{"compound": "orthorhombic AlB7N8", "space_group": "No. 25", "system": "P = 3 GPa", "method": "HSE06@PBE", "calculated band gap [eV]": 3.28}
{"compound": "tetragonal TiNbCo4Al2", "space_group": "No. 115", "system": "+1% equibiaxial strain in (001), other strain components zero", "method": "DFT (PBE)", "calculated band gap [eV]": 0.00}
{"compound": "HfO2", "space_group": "P42/nmc", "system": "at 8 GPa", "method": "PBE0@PBE", "calculated band gap [eV]": 7.16, "experiment": "HfO2 (phase not stated) at ambient pressure: band gap = 5.68 eV"}
{"compound": "vacancy-ordered double perovskite Rb2TeCl6", "space_group": "No. 225", "method": "DFT-LDA", "calculated band gap [eV]": 2.54, "experiment": "optical gap = 2.38 eV (300 K, diffuse reflectance)"}
{"compound": "monoclinic Ge2Sb2S5", "space_group": "No. 8", "method": "DFT (PBEsol)", "remark": "doubtful: the gap is so narrow that the bands may be crossed or inverted", "calculated band gap [eV]": 0.09}
{"compound": "cubic BeCl2", "space_group": "No. 225", "method": "DFT-LDA", "calculated band gap [eV]": 1.85}
{"compound": "calcite-type AlBO3", "method": "optB88-vdW", "calculated band gap [eV]": 6.03}
{"compound": "RuWO5", "space_group": "I4mm", "system": "at 3 GPa", "method": "rSCAN", "calculated band gap [eV]": 0.00}
{"compound": "cubic ordered KTa0.5Nb0.5O3", "space_group": "No. 225", "method": "HSE06@PBE", "calculated band gap [eV]": 3.60, "experiment": "KTa0.5Nb0.5O3 (alloy): band gap = 3.6 eV"}
{"compound": "epsilon-GaTe", "method": "DFT (PBE)", "calculated band gap [eV]": 0.32, "experiment": "GaTe (monoclinic layered, C2/m): band gap = 1.66 eV (photoluminescence)"}
{"compound": "trigonal Zn3S2Se", "space_group": "No. 156", "system": "-4.5% equibiaxial strain in (0001)", "method": "HSE06 hybrid DFT", "calculated band gap [eV]": 2.56}
{"compound": "monoclinic ZrCl4", "space_group": "No. 13", "system": "-2% strain applied along the [100] axis", "method": "r2SCAN+rVV10", "calculated band gap [eV]": 4.00}